First-principles data

Calculations on InAlAsSb (space group Pmm2) with GGA-PBE (remark: without LO-TO splitting) yield a highest zone-center phonon of 318 cm-1.
Calculations on β-Ga2O3 (space group C2/m) (+2.4% biaxial strain in the (001) plane) with GGA-PBEsol yield a longest distance from O to its first shell of neighbours of 2.109 Å and a strain normal to the (001) plane of -1.420 %.
Calculations on Mg6CuSn (space group Amm2) (+1% biaxial strain parallel to (001)) with CHGNet 0.3.0 (machine-learned potential) yield a volume of 21.4 Å³/atom.
With PBE+D3(BJ), we obtain for AlB3N4 (space group Imm2) a volume of 10.3 Å³/atom.
Calculations on NaLiTaNbO6 (space group R3) with GGA-PBE yield a volume of 11.6 Å³/atom.
Calculations on ZrGeO4 (space group Cmmm) with GGA-PBEsol yield a bulk modulus of 218 GPa. In the lab, ZrGeO4 (I41/a) shows a bulk modulus of 238 GPa.
With GGA-PBEsol, we obtain for Ca2TiVO6 (space group P4/mmm) a magnetic moment of 0.05 μB/atom.
With r²SCAN, we obtain for C15 NaPt2 a shear modulus (Hill average) of 70.83 GPa, a Young's modulus (Hill average) of 180.1 GPa, an elastic constant C11 of 202.5 GPa, an elastic constant C12 of 95.89 GPa, an elastic constant C44 of 85.67 GPa and a Poisson's ratio (Hill average) of 0.272.
With r2SCAN+rVV10, we obtain for trigonal Se (space group P3221) an elastic constant C33 of 90.58 GPa, an elastic constant C44 of 22.20 GPa and a Poisson's ratio (Hill average) of 0.271. Measurements on it find a C33 of 74.1 GPa, a C44 of 18.3 GPa (at room temperature, on a single crystal) and a Poisson's ratio of 0.27.
With GGA-PBEsol, we obtain for CsCl-type VRu (+2% biaxial strain parallel to (001)) (remark: without LO-TO splitting) a highest zone-center phonon of 99 cm-1.
With MACE-MPA-0 (machine-learned potential), we obtain for In3AlN4 (space group Pc) (+2% biaxial strain in the (001) plane) a volume of 14.9 Å³/atom.
With DFT-LDA, we obtain for Rh2NiAgAl12 (space group I4/mmm) (P = 2 GPa) a density of states within about 0.4 eV of the Fermi level of 0.353 states/eV per atom.
Calculations on Mg3ZnO4 (space group Pm-3m) with GGA-PBE yield a volume of 9.9 Å³/atom.
With r²SCAN, we obtain for La2SnN2S2 (space group P-6m2) (P = 1 GPa) a change in volume of -1.077 %.
With PET-MAD-S 1.6 (machine-learned potential), we obtain for Si (space group C2/m) (remark: without LO-TO splitting) a highest zone-center phonon of 534 cm-1. Measurements on Si (diamond, Fd-3m) find a highest zone-centre phonon of 519.5 cm⁻¹ (Raman).
Calculations on Sr3NBi (space group Pm-3m) with r2SCAN+SOC yield a bulk modulus of 47 GPa.